DFT results

crystal; symmetry; system; functional; remark; result; experiment
Rb4HCl3; P4/mmm; -; DFT (PBEsol); -; "lowest optical phonon frequency at Γ (imaginary shown as negative) 27.88 cm-1; mean high-frequency relative permittivity 2.503; orientationally averaged refractive index in the long-wavelength limit 1.582; double refraction (n_e − n_o) -0.006"; -
ordered Zn₀.₅Cd₀.₅S₀.₅Se₀.₅; Pm, no. 6; -1% uniaxial strain along [010]; r2SCAN meta-GGA; -; V/N 23.9 A^3/atom; -
YGaO₃; R32, no. 155; on the lattice of YAlO3; DFT (PBE); without LO-TO splitting; highest optical phonon frequency at Γ 659 cm-1; -
hexagonal ZnSe; -; -; HSEsol; -; calculated minimum direct band gap 2.155 eV; band gap 2.8 eV (wurtzite, 300 K, direct)
ordered Ta₀.₂₅Nb₀.₇₅As₀.₂₅P₀.₇₅; Cm, no. 8; +1% biaxial strain in the (001) plane; CHGNet 0.3.0 (machine-learned potential); -; V/N 16.6 A^3/atom; -
MoSSe; P3m1, no. 156; on the lattice of HfSSe; r2SCAN+rVV10; -; mean Fermi velocity ⟨v_F⟩ 1.783 10⁵ m/s; -
Al₂O₃; R3m, no. 160; +0.75% uniaxial strain along [11-20]; DFT (PBE); -; "cell length a 3.031 Å; length of lattice vector c 17.48 Å; density 3.630 g cm⁻³; mean nearest-neighbour distance 1.880 Å; distance from oxygen to the closest atom in its first coordination shell 1.755 Å; first-shell O bond distance (max.) 2.016 Å"; unstrained Al2O3 (hexagonal-rhombohedral, R-3c): density 3.99 g/cm³ (ceramic)
Tl₄AsF; R-3m, no. 166; +2% uniaxial strain along [11-20]; DFT (PBEsol); -; "length of lattice vector c 18.40 Å; density 9.895 g cm⁻³; mean nearest-neighbour distance 2.688 Å; distance from thallium to the closest atom in its first coordination shell 2.469 Å; first-shell Tl bond distance (max.) 3.150 Å"; -
Al₂BN₃; P6₃mc, no. 186; -; mBJ; -; harmonic mean of the directional hole effective masses 0.815 m_0; -
Mn₃AgN; P-4m2, no. 115; +2% biaxial strain in the (001) plane, other dimensions held; PET-OMat-S (machine-learned potential); doubtful; "energy relative to the unstrained structure 9.758 meV atom⁻¹; average in-plane stress (tensile positive) 5.871 GPa"; -
SbB₇N₈; Imm2, no. 44; -; GFN1-xTB (tight binding); -; V/N 10.5 A^3/atom; -
LaAs2FeO6; R3m; -; DFT (PBEsol); -; ΔE_f -1.73 eV per atom; -
TiSnS4; C2/m; on the lattice of HfSnS4; DFT (PBEsol); -; calculated VBM–CBM gap 0.00 eV; -
ScLuAl2O6; Pmma; -; DFT (PBEsol); -; harmonic mean of the directional hole effective masses 1.222 m_0; -
WP₂; C2/m, no. 12; +0.5% biaxial strain in the (010) plane; DFT (PBEsol); -; "first-shell W bond distance (max.) 3.142 Å; perpendicular strain ε_⊥ along the (010) normal -0.287 %"; -
Z-phase NbCrN; -; -1% biaxial strain in the (001) plane; r2SCAN meta-GGA; -; "density of states N(E) averaged over approximately E_F ± 0.2 eV 0.343 states/eV per atom; energy relative to the unstrained structure 5.306 meV atom⁻¹; average in-plane stress (tensile positive) -7.791 GPa"; -
ordered Zr₀.₂₅Ti₀.₇₅O₂; C222, no. 21; -; SevenNet-l3i5+D3(BJ) (machine-learned potential); -; ΔE_f -3.11 eV per atom; -
HfSn₂SSe₅; -; nanosheet, -0.5% uniaxial strain along a shortest lattice vector; DFT (PBE); -; in-plane transverse strain 0.126 %; -
wurtzite InP; -; +1.6% uniaxial strain along [1-100], other dimensions held; GW (G0W0 from PBEsol); -; calculated VBM–CBM gap 1.08 eV; InP (P63mc): band gap 1.42 eV (nanostructure, 300 K, photoluminescence)
Cu2MgSiO4; P-3m1; -; SevenNet-0 (machine-learned potential); -; V/N 10.9 A^3/atom; -
galena (PbS); Fm-3m, no. 225; +1.5% uniaxial strain along [110]; PW91; -; "energy relative to the unstrained structure 1.131 meV atom⁻¹; uniaxial tensile stress (negative in compression) 0.933 GPa"; -
ordered WGe₀.₂Si₁.₈; Fmm2, no. 42; -; DFT (PBE); -; first-shell Si bond distance (max.) 2.683 Å; -
LaBiAl₂O₆; R32, no. 155; -; HSE06@PBE; -; calculated minimum direct band gap 4.055 eV; -
Hf3SnO8; Amm2; -; rev-vdW-DF2; -; calculated minimum direct band gap 2.869 eV; -
Na₂Bi₂SO₃; Imm2, no. 44; at 1 GPa; DFT (PBE); -; "cell length a 4.700 Å; lattice parameter b 4.772 Å; length of lattice vector c 14.33 Å; density 5.623 g cm⁻³; mean nearest-neighbour distance 2.353 Å; first-shell Bi bond distance (max.) 2.397 Å"; -
NaIrSi₃; I4mm, no. 107; -; DFT-LDA; -; density of states N(E) averaged over approximately E_F ± 0.2 eV 0.362 states/eV per atom; -
CaCd₂As₂; P-3m1, no. 164; -; LAK; "doubtful: the result may have an error that comes from the set-up or the analysis; without LO-TO splitting"; highest optical phonon frequency at Γ 175 cm-1; -
TaNb₂C₃; P-3m1, no. 164; +2.4% uniaxial strain along [0001]; DFT (PBE); -; "cell length a 3.149 Å; length of lattice vector c 7.954 Å; density 9.791 g cm⁻³; mean nearest-neighbour distance 2.243 Å; distance from carbon to the closest atom in its first coordination shell 2.241 Å; first-shell C bond distance (max.) 2.265 Å"; -
ScInO₃; P6₃/mmc, no. 194; -; DFT (PBE); -; "cell length a 3.519 Å; length of lattice vector c 12.43 Å; density 5.175 g cm⁻³; mean nearest-neighbour distance 2.132 Å"; -
WHfS4; P-6m2; -0.8% biaxial strain in the (0001) plane; HSE06 hybrid DFT; doubtful: the step to a band edge, which was taken from another method's bands, may not hold here; calculated VBM–CBM gap 0.00 eV; -
Sr₂BiNbO₆; P4/mmm, no. 123; -; r2SCAN meta-GGA; -; V/N 15.1 A^3/atom; -
ScAlO₃; R32, no. 155; -; DFT (PBEsol); -; ΔE_f -3.30 eV per atom; -